* tetragonal Br2Xe [#139]: r2SCAN+D3(BJ) (remark: without LO-TO splitting) highest-frequency Γ mode without LO–TO splitting 298 1/cm
* tetragonal Al2WZn [#119], -1% biaxial strain in the (001) plane: DFT-PBEsol (remark: without LO-TO splitting) highest-frequency Γ mode without LO–TO splitting 377 1/cm
* tetragonal Al2CuNiPt2Ti2 [#115]: DFT-HSE06 (remark: without LO-TO splitting) highest-frequency Γ mode without LO–TO splitting 344 1/cm
* cubic Ag3FO4S [#215], -3% uniaxial strain along [110]: DFT-PBEsol (remark: without LO-TO splitting) highest-frequency Γ mode without LO–TO splitting 1038 1/cm
* orthorhombic ordered Mg0.25Cd0.75Te [#38]: DFT-r2SCAN (remark: without LO-TO splitting) highest-frequency Γ mode without LO–TO splitting 249 1/cm
* Cl6Cs2LuNa double perovskite: DFT-PBEsol (remark: without LO-TO splitting) highest-frequency Γ mode without LO–TO splitting 289 1/cm
* AgBO2 [I-42d]: DFT-r2SCAN (remark: without LO-TO splitting) highest-frequency Γ mode without LO–TO splitting 964 1/cm
* D023 InPd3, +2% uniaxial strain along [001]: DFT-HSE06 (remark: without LO-TO splitting) highest-frequency Γ mode without LO–TO splitting 197 1/cm
* tetragonal As2CaSi [#122]: DFT-PBEsol (remark: without LO-TO splitting) highest-frequency Γ mode without LO–TO splitting 411 1/cm
* monoclinic Br4K2RbTl [#10], +3.6% biaxial strain in the (001) plane, other dimensions held: DFT-PBEsol (remark: without LO-TO splitting) highest-frequency Γ mode without LO–TO splitting 113 1/cm
* orthorhombic PtRb2Se2 [#71], +3.6% biaxial strain in the (100) plane: SOGGA (remark: without LO-TO splitting) highest-frequency Γ mode without LO–TO splitting 223 1/cm
* Zn4S3Te [R3m], -4.5% uniaxial strain along [0001], other dimensions held: Stillinger-Weber (force field) (remark: without LO-TO splitting) highest-frequency Γ mode without LO–TO splitting 515 1/cm
* tetragonal Ni2Si2Ti [#139]: DFT-PBEsol (remark: without LO-TO splitting) highest-frequency Γ mode without LO–TO splitting 558 1/cm
* rhombohedral Al2As2In3P3 [#160]: PET-OMat-S (machine-learned potential) (remark: without LO-TO splitting) highest-frequency Γ mode without LO–TO splitting 421 1/cm
* rhombohedral Bi2Se3 [R-3m], -4.5% uniaxial strain along [0001], other dimensions held: rVV10 (remark: without LO-TO splitting) highest-frequency Γ mode without LO–TO splitting 174 1/cm; vs measured: unstrained Bi2Se3 (rhombohedral, R-3m): highest zone-centre phonon = 174 cm⁻¹ (Raman spectroscopy)
* orthorhombic Al3Mo4Pt [#42]: DFT-PBEsol (remark: without LO-TO splitting) highest-frequency Γ mode without LO–TO splitting 377 1/cm